Calculated properties

compound & space group & method & result & experimental value \\
\hline
As$_2$CuMn$_2$O$_8$ & P$\bar{1}$ & r2SCAN+U & theoretical electronic band gap 1.09 eV & - \\
CoNi$_2$Te$_4$ & Imma & r²SCAN & number of electrons in occupied 5p states per Te atom 4.3; band center ε_5p − E$_F$ of occupied Te states -3.83 eV & - \\
CsCeBeS4 & P21/m & r2SCAN+rVV10 & enthalpy of formation -1.53 eV per atom & - \\
trigonal CeSrRbCl₆ & P3̄1c & r2SCAN+U & enthalpy of formation -2.62 eV per atom & - \\
HfFeH3 & Cmcm & r2SCAN shifted to the HSE06 gap & n$_a$(589 nm) 4.37; refractive index along the b axis at 589 nm 3.98; real part of the refractive index for E ∥ c at 589 nm 4.01 & - \\
C17H16N2O5 & Cc & r2SCAN+rVV10 & mean atoms-in-molecules (AIM) charge on C 0.19 e; mean atoms-in-molecules (AIM) charge on H 0.08 e; mean atoms-in-molecules (AIM) charge on O -0.83 e; mean atoms-in-molecules (AIM) charge on N -0.14 e & - \\
CdO & P6$_3$/m & r²SCAN & volume per atom 19.7 A^3/atom & CdO (Fm-3m): volume 12.95 Å³/atom (diffraction) \\
Br$_6$Rb$_2$V & Immm & r2SCAN+U+rVV10 shifted to the HSE06 gap & theoretical absorption onset relative to the band gap 0.33 eV; direct absorption onset at α = 10 μm⁻¹ 2.05 eV; direct optical absorption coefficient α at λ = 589 nm 21 per μm; ideal solar cell efficiency η (thickness L = 0.5 μm, direct absorption) 22.9 % & - \\
MnSc$_2$Zn$_6$ & P$\bar{3}$m1 & r²SCAN & mean atoms-in-molecules (AIM) charge on Sc 1.52 e; mean atoms-in-molecules (AIM) charge on Mn -0.03 e; mean atoms-in-molecules (AIM) charge on Zn -0.50 e & - \\
C$_4$H$_4$N$_4$O$_8$ & P$\bar{1}$ & r2SCAN+rVV10 & volume per atom 10.0 A^3/atom & volume 10.70 Å³/atom (diffraction) \\
Co$_2$Sn$_3$ & P6$_3$/mmc & r²SCAN & average interband ε₂ between 800 and 2500 nm 36 & - \\
La$_2$Ni$_3$RuSi$_4$ & P$\bar{4}$m2 & r²SCAN & free-carrier plasma frequency 3.57 eV; rms band velocity at the Fermi level 4.44 ×10⁵ m/s; λ × ρ$_0$ 17.8 ×10⁻¹⁶ Ω m²; min. plasma freq. 1.57 eV; ω$_p$,max 4.23 eV; ρ × λ (best axis) 12.7 ×10⁻¹⁶ Ω m² & - \\